Calculated properties

Calculations on Na3YCl6 (space group R-3) with HSE yield a computed lowest direct band-gap energy E_dir of 6.975 eV.

With vdW-DF, we obtain for CaC2-type YC2 (+1.8% shear strain between [100] and [001]) a N(E) within ~0.2 eV of EF of 0.258 states/eV per atom and a ⟨vF⟩ of 9.195 10⁵ m/s.

With rev-vdW-DF2, we obtain for CsAgCdSe2 (space group I-4m2) (on the lattice of CsAgCdTe2) an onset of the high-absorption region (α ≥ 10/μm) of 2.457 eV, a reflectance (589 nm) of 21.57 %, an index of refraction at 589 nm of 2.666, an extinction coefficient k at 589 nm of 0.397, an index of refraction at 193 nm of 1.159 and an extinction coefficient k at 193 nm of 1.785.

With GGA-PBEsol, we obtain for MnCo (space group Pm-3m) (+4.5% uniaxial strain along [001]) a crystallographic density Dx of 8.408 g/cc, a ⟨dNN⟩ of 2.446 Å, a shortest Co nearest-neighbour distance of 2.446 Å, a distance from Co to its farthest first-shell neighbor of 2.446 Å and an average lateral strain of -1.452 %.

Calculations on Hf2Ni3CuAl2 (space group P3m1) (at 9 GPa) with GGA-PBEsol yield a cell volume per atom of 13.5 A^3/atom.

With r²SCAN, we obtain for Ga7N2P5 (space group I-4m2) (+1.5% uniaxial strain along [001]) a computed lowest direct band-gap energy E_dir of 0.664 eV.

With PBEsol+DMFT, we obtain for C11H15CuCl2N2O2 (space group P1) (on the lattice of C11H15AuCl2N2O2) a maximum dynamically screened moment of a d shell in the paramagnetic state of 0.044 Bohr magnetons and a largest instantaneous d-electron local moment of 0.741 Bohr magnetons.

With r2SCAN-L, we obtain for Nb8V (space group I4/mmm) (-2.4% uniaxial strain along [001]) a N(E) within ~0.2 eV of EF of 1.493 states/eV per atom.

With PBEsol+D3(BJ), we obtain for MgBeHg2Te4 (space group P3m1) (remark: doubtful: the gap is so narrow that the bands may be inverted) a harmonic average of the effective mass of holes over crystal directions of 0.082 m_e.

Calculations on LaFCl2 (space group R3m) with HSE06+D3 yield a cell volume per atom of 24.5 A^3/atom.

Calculations on cubic NiP2 (space group Pa-3) with r²SCAN yield a computed energy band gap of 0.00 eV. As measured, NiP2 (monoclinic, C2/c) has a band gap of 0.5 eV (polycrystal, thermal gap, extrapolated to 0 K, resistivity versus temperature).

Calculations on BaGe3S4 (space group Cmmm) with r²SCAN yield an isotropic aggregate VS of 2.737 km/s and an elastic Debye temperature θD of 318.2 K.

Calculations on MnRu4Pb3 (space group I4/mmm) (+0.8% biaxial strain in the (001) plane) with r²SCAN yield a magnetization M of 0.00 μ_B/atom.

Calculations on Zn2SSe (space group Cm) (+1% uniaxial strain along [100]) with DFT-LDA yield an electron effective mass of 0.13 m_e.

With MACE-MPA-0 (machine-learned potential), we obtain for MnPtCoGe (space group F-43m) a softest optical mode frequency at q = 0 (negative if unstable) of 115.4 1/cm.

Calculations on Fe2PtPd4Ni5 (space group Pm) with EAM (force field) (remark: without LO-TO splitting) yield a highest optical phonon frequency at Γ of 258 1/cm.

With PET-MAD-S 1.6 (machine-learned potential), we obtain for RuBi4Br2 (space group I4/m) (remark: doubtful: it includes the strain energy of another functional's geometry) an enthalpy of formation of -0.39 eV per atom.

With PBEsol+DMFT, we obtain for Ta2CrFe (space group P4/mmm) a maximum dynamically screened moment of a d shell in the paramagnetic state of 0.367 Bohr magnetons, a largest instantaneous d-electron local moment of 1.821 Bohr magnetons and a m*/m_band of 1.400.

Calculations on RuGa2 (space group P4/mmm) with r²SCAN yield an enthalpy of formation of -0.35 eV per atom. Measurements on RuGa2 (Fddd) find a formation enthalpy of -123 kJ/mol (powder, high-temperature direct synthesis calorimetry).

Calculations on C4H10N2O4 (space group Pccn) (+2% biaxial strain in the (010) plane, other dimensions held) with r2SCAN+D3(BJ)-ATM (remark: doubtful: the cell isn't fully relaxed) yield an electron effective mass of 2.75 m_e.

Calculations on AgGa2S3Br (space group Cm) (on the lattice of AgGa2S3I) with DD-r2SCANH yield a computed lowest direct band-gap energy E_dir of 2.880 eV.

With r²SCAN, we obtain for GdY3Ti4O12 (space group Pm) (remark: not the ground state) a magnetization M of 0.55 μ_B/atom.

Calculations on Cs2AuSb (space group Cmcm) with GGA-PBEsol yield an isotropic aggregate VS of 0.914 km/s and an elastic Debye temperature θD of 89.03 K.

With M06-HF, we obtain for AuGaOS (space group P21/c) a computed energy band gap of 9.06 eV.

Calculations on Cs2RbNbOF5 (space group I4mm) with GGA-PBEsol yield a cell volume per atom of 20.4 A^3/atom.

Calculations on ZrNi7 (space group P-6m2) with DFT-LDA yield a magnetization M of 0.14 μ_B/atom.

Calculations on CrPt4Au3 (space group I4/mmm) with BEEF-vdW yield a magnetization M of 0.41 μ_B/atom.

Calculations on BaAu (space group Pnma) with N12-SX yield a N(E) within ~0.2 eV of EF of 0.433 states/eV per atom.

Calculations on C3Cl3N3 (space group C2/c) (at 2 GPa) with DFT-LDA yield a harmonic average of the effective mass of holes over crystal directions of 1.632 m_e.

With GGA-PBEsol, we obtain for ordered Sr0.75Ca0.25HgO2 (space group Pm) an electron effective mass of 0.34 m_e.

With GGA-PBEsol, we obtain for anti-ThCr2Si2-type La2BiO2 an enthalpy of formation of -2.76 eV per atom.

Calculations on TaW8 (space group I4/mmm) with r²SCAN yield a crystallographic density Dx of 18.85 g/cc, a ⟨dNN⟩ of 2.740 Å, an a of 9.559 Å, a length of lattice vector c of 3.185 Å and a mean bond length between the Ta site and its 8 nearest neighbours of 2.780 Å.